Calculated properties

* VNb2CN2 (I4/mmm): MACE-MPA-0 (machine-learned potential) volume 10.6 Å³ per atom
* FrPtCl₅F (#8): PET-MAD-S 1.6 (machine-learned potential) (remark: doubtful) volume 27.1 Å³ per atom
* Ta₂NbW₃ (#65): MACE-MPA-0 (machine-learned potential) volume 17.0 Å³ per atom
* CdHgZn₃S₃Te₂ (#8): PET-OMat-S (machine-learned potential) volume 26.0 Å³ per atom
* RuO4 (C2/c): BEEF-vdW volume 18.1 Å³ per atom
* RbKAuP (#40): GGA-PBEsol volume 28.8 Å³ per atom
* GaAl5P6 (P3m1): GGA-PBEsol volume 20.4 Å³ per atom
* Mo₂IrNi (#123): r2SCAN+rVV10 volume 13.8 Å³ per atom
* Na₈SeO₃ (#221): GGA-PBEsol volume 16.9 Å³ per atom
* PdZn₂ (#164): PET-OMat-S (machine-learned potential) volume 15.2 Å³ per atom
* Zr3N2 (R3m): GGA-PBEsol volume 14.2 Å³ per atom
* wurtzite cadmium sulphide, under uniaxial strain of +2% in the [0001] direction: PET-OMAD-S (machine-learned potential) volume 24.9 Å³ per atom [experiment: unstrained CdS (P63mc): volume 25.12 Å³/atom (diffraction)]
* K₂CaCl₄ (#12), under biaxial strain of +1% in the (010) plane: MACE-MPA-0 (machine-learned potential) volume 30.3 Å³ per atom
* AgGeSeS₂ (#12): BEEF-vdW volume 26.2 Å³ per atom
* Nb₃CrC₄ (#221): PET-OMat-S (machine-learned potential) volume 11.0 Å³ per atom
* cesium fluorosilicate (#225): PET-OMAD-S (machine-learned potential) volume 19.2 Å³ per atom [experiment: volume 19.52 Å³/atom (diffraction)]
* PdCd (#51): PET-OMAD-S (machine-learned potential) volume 16.5 Å³ per atom [experiment: PdCd (P4/mmm): volume 16.64 Å³/atom (diffraction)]
* TaWMoC₃ (#146): r²SCAN volume 10.7 Å³ per atom
* double perovskite Cs₂AgInF₆: r²SCAN volume 18.6 Å³ per atom
* Co₂Fe₃ (#12), under biaxial strain of -2.4% in the (001) plane: PET-OMat-S (machine-learned potential) volume 11.1 Å³ per atom
* MoSiGe (#153), under biaxial strain of +0.75% in the (0001) plane: PET-MAD-S 1.6 (machine-learned potential) volume 14.3 Å³ per atom
* Ca₄PoTe₃ (#221): PET-MAD-S 1.6 (machine-learned potential) volume 33.1 Å³ per atom
* NdCu₂Ge₂ (#139): MACE-MPA-0 (machine-learned potential) volume 17.8 Å³ per atom
* magnesium cyanamide (#166), under biaxial strain of +0.75% in the (0001) plane: HSE06 volume 11.0 Å³ per atom